| crystal | symmetry | case | theory | remark | top optical phonon [cm-1] | measured |
|---|---|---|---|---|---|---|
| ScGe2InSeS4 | #8 | - | MACE-MPA-0 (machine-learned potential) | without LO-TO splitting | 259 | - |
| YRu2Cu2C | #123 | - | PBEsol | without LO-TO splitting | 519 | - |
| montroydite (mercury(II) oxide) | #62 | +1.12% shear strain between [100] and [001] | vdW-DF-cx | doubtful: it relaxed to a cell whose proportions differ from the given one's by over 8%; without LO-TO splitting | 460 | - |
| SrNiF6 | #166 | at 8 GPa | PBEsol | without LO-TO splitting | 657 | - |
| NaCu3SSe | #156 | - | HSE06 | without LO-TO splitting | 404 | - |
| Pt2Cu2Al | I4/mmm | on the lattice of Co2Cu2Al | PET-OMat-S (machine-learned potential) | without LO-TO splitting | 416 | - |
| TaCo2P2 | P-3m1 | - | PET-OMat-S (machine-learned potential) | without LO-TO splitting | 432 | - |
| InGa2AlSb4 | #82 | - | r2SCAN | without LO-TO splitting | 301 | - |
| Cr7Ge | #200 | - | HSE06 | without LO-TO splitting | 337 | - |
| α-vanadium(V) oxide | - | - | MACE-MPA-0 (machine-learned potential) | doubtful: it relaxed to a cell whose proportions differ from the given one's by over 8%; without LO-TO splitting | 1019 | highest zone-centre phonon = 992 cm⁻¹ (Raman spectroscopy) |
| Ba4P2IBr | #10 | - | PBEsol+SOC | without LO-TO splitting | 224 | - |
| Ba2Cd6BiSb | Amm2 | on the lattice of Ba2In6BiSb | PBEsol | without LO-TO splitting | 126 | - |
| RbSrIrH6 | #216 | on the lattice of CsSrIrH6 | PBEsol | without LO-TO splitting | 1986 | - |
| TiZr3Nb2N6 | #187 | - | PBEsol | without LO-TO splitting | 663 | - |
| Lu4N3 | I4/mmm | - | SevenNet-0 (machine-learned potential) | without LO-TO splitting | 416 | - |
| Ba2HgGe | #225 | - | LDA | without LO-TO splitting | 105 | - |
| SrAu2GaSn | #119 | - | PBEsol | without LO-TO splitting | 159 | - |
| LuMgNO | #123 | on the lattice of LuFeNO | r2SCAN | without LO-TO splitting | 600 | - |
| YAlN2 | #12 | - | LDA | without LO-TO splitting | 807 | - |
| Zn2Hg4Se5Te | #156 | +3% biaxial strain in the (10-10) plane | PBEsol | without LO-TO splitting | 204 | - |
| ZrVGe | P4/nmm | - | r2SCAN | without LO-TO splitting | 313 | - |
| MgCd2BeSSe3 | #6 | - | PET-OMAD-S (machine-learned potential) | without LO-TO splitting | 439 | - |
| VPb2Br6 | #12 | - | r2SCAN+rVV10 | without LO-TO splitting | 220 | - |
| LaYInCd | #216 | - | rev-vdW-DF2 | without LO-TO splitting | 127 | - |
| MgTlO6I | #149 | at 16 GPa | r2SCAN | without LO-TO splitting | 786 | - |
| Ti2MoCu | #123 | - | PET-OMat-S (machine-learned potential) | without LO-TO splitting | 283 | - |
| Heusler NbRu2Al | - | +1% biaxial strain in the (001) plane | HSE06 | without LO-TO splitting | 312 | - |
| In2Al3N5 | #166 | at 5 GPa | r2SCAN | without LO-TO splitting | 766 | - |
| ZrWGe2Si2 | #12 | - | PBEsol | without LO-TO splitting | 317 | - |
| Cd2Zn4S3Te3 | P3m1 | - | PBEsol | without LO-TO splitting | 319 | - |
| NbTi3C4 | #47 | - | MACE-MPA-0 (machine-learned potential) | without LO-TO splitting | 692 | - |
| B20-type manganese monogermanide | - | at 15 GPa | r2SCAN | without LO-TO splitting | 345 | - |